Computed values

compound; symmetry; system; functional; remark; result; observed
ZnHg2MgSe4; C2; -; MACE-MPA-0 (machine-learned potential); -; ΔE vs. I-42m order -5.702 meV per atom; -
Mo5Nb2; C2/m; -; PBEsol; -; average volume per atom 15.9 Å^3/atom; -
TiHf3Ba4O11; P4mm; -; r2SCAN; -; average volume per atom 15.0 Å^3/atom; -
Ca2Al3Ga5; Amm2; -; LDA; doubtful: it includes the strain energy of another functional's geometry; E_f -0.32 eV atom⁻¹; -
MnCuO2; P-1; -; LDA+U; -; highest spin magnetic moment among all atomic sites 3.667 μ_B; ordered moment 3.03 μB (triclinic low-temperature crednerite (C-1 setting), for Mn, 4 K, neutron powder diffraction)
ScTeCl; Pmmn; -; PET-OMAD-S+D3(BJ) (machine-learned potential); -; lowest ω_opt(Γ) (< 0 if imaginary) 56.79 1/cm; -
MnS2; R-3m; on the lattice of TiS2; TM; -; highest spin magnetic moment among all atomic sites 2.988 μ_B; unstrained MnS2 (pyrite, Pa-3): ordered moment 5 μB (for Mn)
CuSbTe; Pmn2_1; -; MACE-MPA-0 (machine-learned potential); -; "G_VRH 15.02 GPa; Hill-averaged Young's modulus 41.12 GPa; Poisson's ratio from the Hill-averaged bulk and shear moduli 0.369; longitudinal acoustic velocity (polycrystalline average) 3.200 km/s; transverse wave speed cT in a polycrystalline solid 1.458 km/s; elastic Debye temperature θD 168.4 K"; -
Fe2La2SiGe3; P-1; -; PET-OMat-S (machine-learned potential); -; bulk modulus K 84 GPa; -
VCu3; P63/mmc; -; LDA; -; "density of electronic states g(E) within roughly 0.2 eV on either side of the Fermi level 0.878 states/eV per atom; highest spin magnetic moment among all atomic sites 1.244 μ_B"; -
Nb5B6; Cmmm; -1% biaxial strain in the (001) plane; PBEsol; -; average volume per atom 10.5 Å^3/atom; -
ZnNi3Sr2Ge4; P-4m2; -; HSE12; -; density of electronic states g(E) within roughly 0.2 eV on either side of the Fermi level 0.296 states/eV per atom; -
AgLaO2; R-3m; -; SevenNet-0 (machine-learned potential); -; "G_VRH 22.45 GPa; Hill-averaged Young's modulus 61.97 GPa; elastic constant C11 129.0 GPa; elastic constant C12 62.13 GPa; elastic constant C13 58.58 GPa; elastic constant C33 163.0 GPa"; -
BaSn2; P6/mmm; -; r2SCAN; -; average volume per atom 36.1 Å^3/atom; BaSn2 (P-3m1): volume 34.65 Å³/atom (293 K, diffraction)
In2Co3B2; Cmmm; -; r2SCAN; doubtful; E_f 0.05 eV atom⁻¹; -
Be2HgZn2Te5; I-4m2; -; r²SCAN0; -; calculated minimum direct energy gap 2.951 eV; -
ZrGe2S3Se3; Cm; -; r²SCAN+D3(BJ); -; density of electronic states g(E) within roughly 0.2 eV on either side of the Fermi level 0.184 states/eV per atom; -
Mo3S2Se2Te2; P3m1; -; LDA; doubtful: it includes the strain energy of another functional's geometry; E_f -0.65 eV atom⁻¹; -
Nb4TiN5; C2/m; 12 GPa; SCAN; -; density of electronic states g(E) within roughly 0.2 eV on either side of the Fermi level 0.399 states/eV per atom; -
Zn2RuTi3; P4/mmm; [001] axis strained uniaxially by +1%; PBEsol; -; calculated bandgap 0.00 eV; -
AlHgSbSe; R3m; -; vdW-DF-cx; -; E_f -0.28 eV atom⁻¹; -
Al2Ga3InCo6; Cm; -; SevenNet-l3i5 (machine-learned potential); -; lowest ω_opt(Γ) (< 0 if imaginary) 92.58 1/cm; -
C16H12N2O8PtS4; P-1; 6 GPa; HSE06+D3(BJ); doubtful: the cell isn't fully relaxed; "calculated minimum direct energy gap 2.067 eV; harmonic average of the effective mass of holes over crystal directions 5.852 m0"; -
Zn8Ge; I4/mmm; -; PET-MAD-S 1.6 (machine-learned potential); without LO-TO splitting; highest phonon wavenumber at q = 0 (without LO–TO splitting) 153 1/cm; -